Computed values

Formula & Space group & Case & experimental value & Theory & Result \\
\hline
La2CsGeCl2 & P-3m1, trigonal & - & - & r2SCAN+rVV10 & largest plasma energy ħω_p along any direction 3.28 eV; intermediate-to-minimum plasma frequency ratio 3.6 \\
trisodium orthonitrate & Cm, monoclinic & - & - & HSE06 & theoretical band gap 5.43 eV \\
lutetium oxide iodide & P4/nmm, tetragonal & - & - & DD-r2SCANH with spin-orbit coupling & theoretical band gap 4.77 eV \\
Al3MoB8 & R-3m, rhombohedral & - & - & r2SCAN & ΔE_f -0.12 eV atom⁻¹ \\
PbTlLi2 & Fm-3m, cubic & - & - & PET-MAD, harmonic, on a structure that the potential relaxed and DFT didn't & wavenumber of the lowest-lying q = 0 optical phonon computed with an ML potential (negative for an unstable mode) 57 cm-1; ω_max(Γ) (MLIP, no LO-TO splitting) 256 cm-1; minimum phonon frequency over cell-doubling q-points with a machine-learned interatomic potential (negative values denote imaginary frequencies) 26 cm-1; largest imaginary phonon frequency from a machine-learning potential (given as negative, 0 if none) 0 cm-1; highest phonon wavenumber calculated with a machine-learning force field 287 cm-1; mean phonon frequency ⟨ω⟩ (MLIP) 150 cm-1 \\
SnBe2F6 & Cmmm, orthorhombic & - & - & r2SCAN+rVV10 & calculated density 3.94 g/cm^3; energy relative to competing phases 103 meV atom⁻¹; cohesion energy 4.90 eV atom⁻¹ \\
AuCu2PSe4 & Pmn21, orthorhombic & - & - & HSE06 & theoretical minimum direct energy gap 0.85 eV \\
betaII-trilithium vanadate & - & - & static permittivity 6.65 (powder, microwave dielectric measurement) & r2SCAN & static relative permittivity 6.5 \\
LiCH3S & P21/m, monoclinic & - & - & r2SCAN+D4 & electron DOS mass 0.60 m₀; minimum energy separation to the next conduction band for states near the CBM 1.43 eV; lightest principal electron mass 0.55 m₀; maximum directional electron effective mass 0.69 m₀; CB to CB+1 separation ΔE at the CBM k-point 1.57 eV; m*_DOS,h 2.41 m₀ \\
chalcopyrite-type CuPN2 & - & temperature: 300 & - & PBEsol & relative increase in κ_L of the isotopically pure crystal over natural abundance at 300 K in PBEsol 0.4 % \\
thallous telluride & Fm-3m, cubic & - & - & HSE06 & calculated density 7.24 g/cm^3; energy relative to competing phases 60 meV atom⁻¹ \\
Pd2O3F2 & C2/m, monoclinic & - & - & r2SCAN & total magnetic moment per atom 0.00 μB per atom \\
BaNiO2 & Cmcm & temperature: 300 & - & r2SCAN+rVV10 & highest principal lattice thermal conductivity (LTC) at 300 K from an r2SCAN phonon BTE calculation 13.11 W/(m·K); smallest principal value of the lattice thermal conductivity tensor at 300 K from r²SCAN with van der Waals interactions 3.55 W/(m·K); lattice thermal conductivity anisotropy κ_max/κ_min at 300 K (dispersion-corrected r2SCAN) 3.7; Tr(κ_L)/3 of the isotopically pure material at 300 K (BTE, r2SCAN functional) 7.22 W/(m·K); average phonon broadening relative to mode frequency at 300 K from the BTE with the r2SCAN functional 1.7 %; r2SCAN BTE mean free path Λ_50 at 50% thermal conductivity accumulation at 300 K 11.2 nm \\
GaRbSiF6 & F-43m, cubic & - & - & HSE06 & theoretical minimum direct energy gap 6.63 eV \\
AuSr & Cmcm, orthorhombic & - & - & r2SCAN & total magnetic moment per atom 0.00 μB per atom \\
Y4BCF4 & P-3m1, trigonal & - & - & r2SCAN & total magnetic moment per atom 0.00 μB per atom \\
Rh7Ti & Fm-3m, cubic & - & - & PBEsol & volume 13.6 Å³/atom \\
cadmium hydroxide chloride & P63mc, hexagonal & - & - & r2SCAN+rVV10 & highest Γ-point phonon frequency without LO–TO splitting 3718 cm-1; strongest IR peak wavenumber 725 cm-1; ratio of strongest-line to total infrared intensity (I_max/I_tot) 34 %; IR intensity of the strongest mode 451 km/mol per formula unit; volume-normalised total infrared band strength 22.48 km/mol per Å³ \\
TlRhO3 & R3c & - & - & r2SCAN & ΔE_f -0.83 eV atom⁻¹ \\
Au2Ba3Li7 & P-3m1, trigonal & - & - & r2SCAN & ΔE_f -0.26 eV atom⁻¹ \\
CuLu3C4 & Immm, orthorhombic & - & - & r2SCAN & theoretical band gap 0.00 eV \\
strontium gallium tantalate & I4/m, tetragonal & - & - & r2SCAN+rVV10 & ΔE_f -3.12 eV atom⁻¹ \\
PbLiSb & F-43m, cubic & - & - & r2SCAN & ΔE_f -0.29 eV atom⁻¹ \\
LuLiC & F-43m, cubic & start: r²SCAN & - & G0W0 from r2SCAN & minimum direct G0W0 band gap (r2SCAN starting point) 1.41 eV; difference between the direct and fundamental band gaps (G0W0 from r2SCAN) 0.00 eV \\
half-Heusler RuNbSb & F-43m, cubic & temperature: 300 & - & Boltzmann equation in PET-OMat, on a structure that the potential relaxed and DFT didn't & average lattice thermal conductivity at 300 K from the Boltzmann transport equation with a machine-learned potential 20.72 W/(m·K); lattice contribution to the thermal conductivity at 300 K, maximum over all directions (Boltzmann transport, machine-learnt potential) 20.72 W/(m·K); LTC in the most thermally resistive direction at 300 K from the phonon Boltzmann equation with MLIP force constants 20.72 W/(m·K); lattice thermal conductivity anisotropy ratio κ_max/κ_min at 300 K (BTE, machine-learned potential) 1.00; MLIP-BTE average κ_lat at 300 K with no isotope scattering 21.31 W/(m·K); average phonon linewidth-to-frequency ratio at 300 K from the Boltzmann transport equation with a machine-learned interatomic potential 0.4 % \\
Ca5MgP4 & Pmn21 & - & - & r2SCAN+rVV10 & volume 24.3 Å³/atom \\
Pt2Li2B & Pbam, orthorhombic & no spin & - & r2SCAN & ΔE_f -0.64 eV atom⁻¹ \\
ZrRb2Br6 & Fm-3m, cubic & - & - & r2SCAN+rVV10, averaged at 300 K & mean hole effective mass m_h* 1.48 m₀ \\
HfSc3C2 & R-3m, rhombohedral & - & - & r2SCAN & total magnetic moment per atom 0.00 μB per atom \\
Nb3Te2 & I4/mmm, tetragonal & - & - & r2SCAN+rVV10 & largest plasma energy ħω_p along any direction 4.94 eV; ħω_p,max − ħω_p,min 3.42 eV \\
NiHf6Sb2 & P-62m, hexagonal & - & - & r2SCAN & ΔE_f -0.55 eV atom⁻¹ \\
AgNbCl6 & P1 & - & - & r2SCAN+rVV10 & volume 25.6 Å³/atom \\